Computed values

* BaLaGa3O7 (space group Cmm2): r2SCAN phonon cut-off frequency ν_max 824 cm⁻¹, highest LO phonon frequency at Γ 824 cm⁻¹, centroid of the phonon DOS 330 cm⁻¹, Debye temperature ΘD based on the mean phonon frequency ⟨ω⟩ 634 K, widest gap in the phonon density of states 39 cm⁻¹, phonon zero-point energy EZP 61.4 meV per atom
* alpha-GaO(OH) (space group Pnma): r2SCAN phonon cut-off frequency ν_max 3243 cm⁻¹, highest LO phonon frequency at Γ 3243 cm⁻¹, centroid of the phonon DOS 720 cm⁻¹, Debye temperature ΘD based on the mean phonon frequency ⟨ω⟩ 1381 K, widest gap in the phonon density of states 1912 cm⁻¹, phonon zero-point energy EZP 133.8 meV per atom
* MgNiSi₂O₆ (space group C2/c, monoclinic): r2SCAN+U phonon cut-off frequency ν_max 1137 cm⁻¹, highest LO phonon frequency at Γ 1123 cm⁻¹, centroid of the phonon DOS 488 cm⁻¹, Debye temperature ΘD based on the mean phonon frequency ⟨ω⟩ 936 K, widest gap in the phonon density of states 83 cm⁻¹, phonon zero-point energy EZP 90.7 meV per atom
* NiSn₂F₆ (space group P3̄, trigonal): r2SCAN+U+rVV10 phonon cut-off frequency ν_max 436 cm⁻¹, centroid of the phonon DOS 215 cm⁻¹, Debye temperature ΘD based on the mean phonon frequency ⟨ω⟩ 413 K, widest gap in the phonon density of states 0 cm⁻¹, phonon zero-point energy EZP 40.1 meV per atom, constant-volume specific heat (Cv, 298 K) 0.491 J/(g K)
* GaBr₂ (space group Pnna, orthorhombic): r2SCAN+rVV10 phonon cut-off frequency ν_max 294 cm⁻¹, highest LO phonon frequency at Γ 294 cm⁻¹, centroid of the phonon DOS 107 cm⁻¹, Debye temperature ΘD based on the mean phonon frequency ⟨ω⟩ 205 K, widest gap in the phonon density of states 83 cm⁻¹, phonon zero-point energy EZP 19.9 meV per atom
* Y2Cu2O2SeS (space group P4mm): r2SCAN phonon cut-off frequency ν_max 612 cm⁻¹, highest LO phonon frequency at Γ 590 cm⁻¹, centroid of the phonon DOS 224 cm⁻¹, Debye temperature ΘD based on the mean phonon frequency ⟨ω⟩ 429 K, widest gap in the phonon density of states 60 cm⁻¹, phonon zero-point energy EZP 41.6 meV per atom
* YZr₅O₁₂ (space group P1, triclinic): r2SCAN phonon cut-off frequency ν_max 747 cm⁻¹, highest LO phonon frequency at Γ 730 cm⁻¹, centroid of the phonon DOS 356 cm⁻¹, Debye temperature ΘD based on the mean phonon frequency ⟨ω⟩ 683 K, widest gap in the phonon density of states 0 cm⁻¹, phonon zero-point energy EZP 66.2 meV per atom
* Zn₂SiSe₄ (space group I4̄2m, tetragonal): r2SCAN phonon cut-off frequency ν_max 444 cm⁻¹, highest LO phonon frequency at Γ 440 cm⁻¹, centroid of the phonon DOS 182 cm⁻¹, Debye temperature ΘD based on the mean phonon frequency ⟨ω⟩ 348 K, widest gap in the phonon density of states 135 cm⁻¹, phonon zero-point energy EZP 33.8 meV per atom
* Ba₂SeS (space group Pmmn, orthorhombic): r2SCAN+rVV10 phonon cut-off frequency ν_max 240 cm⁻¹, highest LO phonon frequency at Γ 240 cm⁻¹, centroid of the phonon DOS 115 cm⁻¹, Debye temperature ΘD based on the mean phonon frequency ⟨ω⟩ 221 K, widest gap in the phonon density of states 0 cm⁻¹, phonon zero-point energy EZP 21.4 meV per atom
* AgCrTiS4 (space group I212121): r2SCAN (remark: may be too low, without LO-TO splitting) phonon cut-off frequency ν_max 393 cm⁻¹
* V₃AlC₂ (space group P6₃/mmc, hexagonal): r2SCAN phonon cut-off frequency ν_max 742 cm⁻¹, centroid of the phonon DOS 407 cm⁻¹, Debye temperature ΘD based on the mean phonon frequency ⟨ω⟩ 780 K, widest gap in the phonon density of states 210 cm⁻¹, phonon zero-point energy EZP 75.6 meV per atom, constant-volume specific heat (Cv, 298 K) 0.531 J/(g K)
* Au₂Ga₂Se₃S (space group C2, monoclinic): r2SCAN phonon cut-off frequency ν_max 344 cm⁻¹, highest LO phonon frequency at Γ 344 cm⁻¹, centroid of the phonon DOS 149 cm⁻¹, Debye temperature ΘD based on the mean phonon frequency ⟨ω⟩ 286 K, widest gap in the phonon density of states 43 cm⁻¹, phonon zero-point energy EZP 27.8 meV per atom
* AsSBr (space group P21/c): r2SCAN+rVV10 phonon cut-off frequency ν_max 385 cm⁻¹, highest LO phonon frequency at Γ 385 cm⁻¹, centroid of the phonon DOS 168 cm⁻¹, Debye temperature ΘD based on the mean phonon frequency ⟨ω⟩ 322 K, widest gap in the phonon density of states 50 cm⁻¹, phonon zero-point energy EZP 31.2 meV per atom
* K₃GaO₃ (space group C2/m, monoclinic): r2SCAN phonon cut-off frequency ν_max 670 cm⁻¹, highest LO phonon frequency at Γ 670 cm⁻¹, centroid of the phonon DOS 245 cm⁻¹, Debye temperature ΘD based on the mean phonon frequency ⟨ω⟩ 471 K, widest gap in the phonon density of states 79 cm⁻¹, phonon zero-point energy EZP 45.7 meV per atom
* K₂RhF₆ (space group P3̄m1, trigonal): r2SCAN phonon cut-off frequency ν_max 638 cm⁻¹, highest LO phonon frequency at Γ 636 cm⁻¹, centroid of the phonon DOS 240 cm⁻¹, Debye temperature ΘD based on the mean phonon frequency ⟨ω⟩ 461 K, widest gap in the phonon density of states 98 cm⁻¹, phonon zero-point energy EZP 44.6 meV per atom
* Na₂UTe₂O₁₀ (space group C2/m, monoclinic): r2SCAN phonon cut-off frequency ν_max 910 cm⁻¹, highest LO phonon frequency at Γ 896 cm⁻¹, centroid of the phonon DOS 356 cm⁻¹, Debye temperature ΘD based on the mean phonon frequency ⟨ω⟩ 683 K, widest gap in the phonon density of states 9 cm⁻¹, phonon zero-point energy EZP 66.2 meV per atom
* Gd₃ONSe₂ (space group C2/m, monoclinic): r2SCAN phonon cut-off frequency ν_max 635 cm⁻¹, highest LO phonon frequency at Γ 631 cm⁻¹, centroid of the phonon DOS 214 cm⁻¹, Debye temperature ΘD based on the mean phonon frequency ⟨ω⟩ 410 K, widest gap in the phonon density of states 86 cm⁻¹, phonon zero-point energy EZP 39.7 meV per atom
* Rb₂S₂ (space group Immm, orthorhombic): r2SCAN+rVV10 phonon cut-off frequency ν_max 482 cm⁻¹, centroid of the phonon DOS 131 cm⁻¹, Debye temperature ΘD based on the mean phonon frequency ⟨ω⟩ 251 K, widest gap in the phonon density of states 296 cm⁻¹, phonon zero-point energy EZP 24.3 meV per atom, constant-volume specific heat (Cv, 298 K) 0.404 J/(g K)
* CuS2 (space group Pnnm): r2SCAN phonon cut-off frequency ν_max 523 cm⁻¹, centroid of the phonon DOS 207 cm⁻¹, Debye temperature ΘD based on the mean phonon frequency ⟨ω⟩ 396 K, widest gap in the phonon density of states 208 cm⁻¹, phonon zero-point energy EZP 38.4 meV per atom, constant-volume specific heat (Cv, 298 K) 0.530 J/(g K); vs expt.: CuS2 (Pa-3): Debye temperature 388 K (calorimetric, low-temperature specific heat)
* AgOCN (space group P2₁/m, monoclinic): r2SCAN+rVV10 phonon cut-off frequency ν_max 2344 cm⁻¹, highest LO phonon frequency at Γ 2344 cm⁻¹
* CaLaMgAl2Si3O12(OH) (space group P21/m): r2SCAN phonon cut-off frequency ν_max 3318 cm⁻¹, highest LO phonon frequency at Γ 3318 cm⁻¹, centroid of the phonon DOS 527 cm⁻¹, Debye temperature ΘD based on the mean phonon frequency ⟨ω⟩ 1011 K, widest gap in the phonon density of states 2169 cm⁻¹, phonon zero-point energy EZP 98.1 meV per atom
* HfS₂ (space group P2₁/m, monoclinic): r2SCAN phonon cut-off frequency ν_max 370 cm⁻¹, highest LO phonon frequency at Γ 368 cm⁻¹, centroid of the phonon DOS 217 cm⁻¹, Debye temperature ΘD based on the mean phonon frequency ⟨ω⟩ 417 K, widest gap in the phonon density of states 59 cm⁻¹, phonon zero-point energy EZP 40.4 meV per atom
* In₂Se₅ (space group I4/m, tetragonal): r2SCAN+rVV10 phonon cut-off frequency ν_max 246 cm⁻¹, centroid of the phonon DOS 130 cm⁻¹, Debye temperature ΘD based on the mean phonon frequency ⟨ω⟩ 249 K, widest gap in the phonon density of states 0 cm⁻¹, phonon zero-point energy EZP 24.1 meV per atom, constant-volume specific heat (Cv, 298 K) 0.269 J/(g K)
* C15 MgCu₂: r2SCAN phonon cut-off frequency ν_max 308 cm⁻¹, centroid of the phonon DOS 176 cm⁻¹, Debye temperature ΘD based on the mean phonon frequency ⟨ω⟩ 338 K, widest gap in the phonon density of states 0 cm⁻¹, phonon zero-point energy EZP 32.8 meV per atom, constant-volume specific heat (Cv, 298 K) 0.463 J/(g K); vs expt.: Debye temperature 336 K (C15, from elastic constants)
* Tl₂HgSiSe₄ (space group I4̄2m, tetragonal): r2SCAN+rVV10 phonon cut-off frequency ν_max 415 cm⁻¹, highest LO phonon frequency at Γ 415 cm⁻¹
* C14 YMg₂: r2SCAN phonon cut-off frequency ν_max 324 cm⁻¹, centroid of the phonon DOS 161 cm⁻¹, Debye temperature ΘD based on the mean phonon frequency ⟨ω⟩ 308 K, widest gap in the phonon density of states 6 cm⁻¹, phonon zero-point energy EZP 29.9 meV per atom, constant-volume specific heat (Cv, 298 K) 0.514 J/(g K)
* MgInGaF₆ (space group P312, trigonal): r2SCAN phonon cut-off frequency ν_max 560 cm⁻¹, highest LO phonon frequency at Γ 559 cm⁻¹, centroid of the phonon DOS 270 cm⁻¹, Debye temperature ΘD based on the mean phonon frequency ⟨ω⟩ 518 K, widest gap in the phonon density of states 27 cm⁻¹, phonon zero-point energy EZP 50.2 meV per atom
* EuCu₂Ge₂ (space group I4/mmm, tetragonal): r2SCAN phonon cut-off frequency ν_max 236 cm⁻¹, centroid of the phonon DOS 141 cm⁻¹, Debye temperature ΘD based on the mean phonon frequency ⟨ω⟩ 270 K, widest gap in the phonon density of states 14 cm⁻¹, phonon zero-point energy EZP 26.1 meV per atom, constant-volume specific heat (Cv, 298 K) 0.281 J/(g K)
* MnC4H4O4·4H2O (space group P-1): r2SCAN+U+rVV10 phonon cut-off frequency ν_max 3536 cm⁻¹, highest LO phonon frequency at Γ 3536 cm⁻¹, centroid of the phonon DOS 1096 cm⁻¹, Debye temperature ΘD based on the mean phonon frequency ⟨ω⟩ 2103 K, widest gap in the phonon density of states 1273 cm⁻¹, phonon zero-point energy EZP 203.8 meV per atom
* CdBeSe₂ (space group Pmc2₁, orthorhombic): r2SCAN phonon cut-off frequency ν_max 537 cm⁻¹, highest LO phonon frequency at Γ 537 cm⁻¹, centroid of the phonon DOS 209 cm⁻¹, Debye temperature ΘD based on the mean phonon frequency ⟨ω⟩ 402 K, widest gap in the phonon density of states 142 cm⁻¹, phonon zero-point energy EZP 39.0 meV per atom
* α-Ta₅Si₃ (space group I4/mcm, tetragonal): r2SCAN phonon cut-off frequency ν_max 491 cm⁻¹, centroid of the phonon DOS 231 cm⁻¹, Debye temperature ΘD based on the mean phonon frequency ⟨ω⟩ 443 K, widest gap in the phonon density of states 103 cm⁻¹, phonon zero-point energy EZP 43.0 meV per atom, constant-volume specific heat (Cv, 298 K) 0.178 J/(g K)
* Cs₂AgTaS₄ (space group Fddd, orthorhombic): r2SCAN+rVV10 phonon cut-off frequency ν_max 428 cm⁻¹, centroid of the phonon DOS 160 cm⁻¹, Debye temperature ΘD based on the mean phonon frequency ⟨ω⟩ 307 K, widest gap in the phonon density of states 140 cm⁻¹, phonon zero-point energy EZP 29.8 meV per atom, constant-volume specific heat (Cv, 298 K) 0.271 J/(g K)